Calculated properties

[r²SCAN] monoclinic Ca-Sc-Cu compound Ca2ScCu9 (space group C2/m): volume per atom = 15.2 Å³/atom
[r²SCAN] rhombohedral Ni-Ag-Sn compound Ni2AgSn4 (space group R-3m): volume per atom = 19.8 Å³/atom
[rVV10] monoclinic Co3NiSe7S (space group Cm): volume per atom = 18.5 Å³/atom
[HSE06] delafossite silver indium oxide: volume per atom = 14.8 Å³/atom; vs measured: volume 14.63 Å³/atom (diffraction)
[SevenNet-l3i5 (machine-learned potential)] orthorhombic Ni-Pt-Ag compound Ni2Pt2Ag5 (space group Immm): volume per atom = 16.1 Å³/atom
[GGA-PBEsol] monoclinic Ir-Rh-Co compound IrRh5Co8 (space group C2): volume per atom = 11.9 Å³/atom
[r²SCAN] LiO (space group P42/mnm): volume per atom = 9.5 Å³/atom; vs measured: LiO (P63/mmc): volume 8.47 Å³/atom (diffraction)
[r²SCAN] tetragonal YCuOSe (space group P4/nmm): volume per atom = 16.4 Å³/atom
[r²SCAN] TiS (space group P63/mmc): volume per atom = 14.9 Å³/atom; vs measured: volume 15.18 Å³/atom (diffraction)
[PET-OMat-S (machine-learned potential)] monoclinic CsRbH2Br3Cl (space group C2): volume per atom = 33.9 Å³/atom
[GGA-PBEsol] orthorhombic ferric arsenate (space group Pmn2_1) (remark: not the ground state): volume per atom = 11.3 Å³/atom; vs measured: FeAsO4 (P21/c): volume 12.36 Å³/atom (diffraction)
[r²SCAN] monoclinic Co-Ni compound Co3Ni8 (space group C2/m): volume per atom = 10.6 Å³/atom
[GGA-PBEsol] orthorhombic Sc-Zr-Ni-Ga compound ScZrNi4Ga2 (space group Amm2): volume per atom = 14.1 Å³/atom
[PET-OMat-S (machine-learned potential)] monoclinic vanadium iron sulfide (VFe5S8) (space group Pm): volume per atom = 15.8 Å³/atom
[PET-MAD-S 1.6+D3(BJ) (machine-learned potential)] monoclinic cesium thallium iodide (Cs2Tl3I5) (space group C2/m): volume per atom = 48.0 Å³/atom
[r²SCAN] monoclinic Y5CS5 (space group C2/m): volume per atom = 22.1 Å³/atom